Simulation summary

| compound | space group | case | functional | remark | result | measured |
|---|---|---|---|---|---|---|
| monoclinic GaAgRbF6 | C2 | - | r²SCAN | doubtful: it includes the strain energy of another functional's geometry | ΔE_f -2.36 eV per atom | - |
| orthorhombic Al2GaRu3 | Cmmm | V_Ru^0 center (next to 6 Al and 2 Ga), supercell size: 24 atoms | r²SCAN | - | density of states within about 0.4 eV of the Fermi energy 0.714 states/eV per atom | - |
| cubic CdCsBr3 | - | - | HSE06@PBE | - | computed bandgap energy 1.75 eV | CdCsBr3 (P63/mmc): optical gap = 4.1 eV (experimental value quoted from earlier work) |
| BaNi3Ge2 | P63/mmc | - | PBEsol | - | density of states within about 0.4 eV of the Fermi energy 0.656 states/eV per atom | - |